Computed values

According to MACE-MPA-0 (machine-learned potential), Sr3Ni2O5 (space group Immm, #71) has a volume of 15 Å^3/atom. According to LDA+U, CsVBr6 (space group F-43m, #216) has a volume of 31 Å^3/atom. According to r2SCAN, MgAgCl3 (space group P21/m, #11) has a volume of 23 Å^3/atom. According to PBEsol, SrBa2PbTe4 (space group P2/m, #10) has a volume of 38 Å^3/atom. According to r2SCAN, CuMnO2 (space group P-1, #2) (biaxial ε_∥ = +1%, (001) plane) has a volume of 12 Å^3/atom. In experiments on unstrained CuMnO2 (C2/m), the volume is 11.38 Å³/atom (diffraction). According to PBEsol, ScCu4As2 (space group P42/mnm) has a volume of 14 Å^3/atom. According to AM05, Au2HgGeS3Se (space group Cm) has a volume of 23 Å^3/atom. At the BLYP level, K2MoF6 (space group P-3m1) shows a volume of 16 Å^3/atom.